According to PBEsol, CsCl-type TaW has a volume of 16.5 Å^3/atom.

At the r2SCAN+U level, manganous oxide in P4_2/mnm shows a formation energy of -1.93 eV per atom. Measurements on MnO (manganosite, Fm-3m) find a formation enthalpy of -385.22 kJ/mol (298 K, calorimetry).

At the r2SCAN level, MnFe2Se3 in I-4m2 shows a formation energy of -0.49 eV per atom.

At the r2SCAN level, La2NiO4 in I4/mmm shows an ε_misfit on Fe(001) (best match with symmetry retained) of 4.6 %, an area of the smallest cell lattice-matched to iron (001) to within 2% of 74 Å², an ε_misfit for the best simple lattice match to Fe(001) without symmetry breaking of 4.6 % and an ε_misfit on Fe(001) (best simple lattice match) of 4.6 %.

According to r2SCAN, Ba2Co2O5 in P4/mmm has a density of 6.27 g/cm^3, an atomisation energy per atom of 5.05 eV per atom and a N(EF) of 0.20 per eV per atom.

At the r2SCAN+U level, FeCrO3 in R-3 shows a total magnetic moment per atom of 0.40 μB per atom.

At the r2SCAN level, Mn2AsP in Pmmn shows a formation energy of -0.49 eV per atom.

At the r2SCAN level, La2Co15Br2 in P-3 shows a formation energy of -0.29 eV per atom.

At the r2SCAN level, Cs2Mn3Te4 in Ibam shows a total magnetic moment per atom of 0.00 μB per atom.

According to r2SCAN+U, CrVO3 in R3c has a formation energy of -2.44 eV per atom.

According to HSE06, Y4Zn2As2O5 in R-3m has a calculated direct band gap of 1.51 eV.

At the r2SCAN+rVV10 level, YMnAsO in I4mm shows a formation energy of -2.13 eV per atom.

At the r2SCAN level, Zn2Co3Se5 in I-4m2 shows a formation energy of -0.52 eV per atom.

At the r2SCAN level, Ca2NBr in R-3m shows a total magnetic moment per atom of 0.00 μB per atom.

At the HSE06 level, La2Mn2O3Se2 in I4/mmm shows a formation energy of -2.49 eV per atom.

At the r2SCAN level, strontium iron arsenide in P2/c shows a volume of 21.1 Å^3/atom. As measured, SrFe2As2 (I4/mmm) has a volume of 19.04 Å³/atom (diffraction).

At the r2SCAN level, MnNiAl in P4mm shows a density of 6.21 g/cm^3, an energy relative to the most stable decomposition products of 22 meV per atom, an atomisation energy per atom of 4.25 eV per atom and a N(EF) of 0.39 per eV per atom.

At the r2SCAN level, V2SiO4 in Fd-3m shows a volume of 9.9 Å^3/atom.

At the r2SCAN+U+rVV10 level, manganese(I) chloride in Pm-3m shows a calculated VBM–CBM gap of 0.10 eV.

At the r2SCAN level, ThP in Fm-3m shows an epitaxial strain on AlN(0001) at the optimal symmetry-conserving lattice match of 13.6 %, a minimal coincident interface area (MCIA) with AlN(0001) at 2% tolerance of 59 Å² and a misfit strain for the best simple lattice match to AlN(0001) of 18 %.

According to r2SCAN, KSrAs in P4/nmm has a density of 2.93 g/cm^3 and an atomisation energy per atom of 2.80 eV per atom.

At the r2SCAN level, Mn3Co2Si3 in P63/mcm shows a maximum on-site magnetic moment of 3.18 μ_B, a saturation magnetic polarisation Js of 1.27 T, an abs((N_↑ − N_↓)/(N_↑ + N_↓)) at EF of 14 % and a ferromagnetic stabilization energy relative to the lowest competing magnetic order of 47 meV per magnetic atom.

At the PBE level, Heusler Ni2MnSb shows a density of 8.76 g/cm^3, an energy relative to the most stable decomposition products of 115 meV per atom, an atomisation energy per atom of 4.12 eV per atom and a N(EF) of 0.59 per eV per atom.

At the r2SCAN level, zinc-blende manganese monoselenide shows an ε_misfit on Fe(001) (best match with symmetry retained) of 1.9 %, an area of the smallest cell lattice-matched to iron (001) to within 2% of 16 Å², an ε_misfit for the best simple lattice match to Fe(001) without symmetry breaking of 1.9 % and an ε_misfit on Fe(001) (best simple lattice match) of 1.9 %.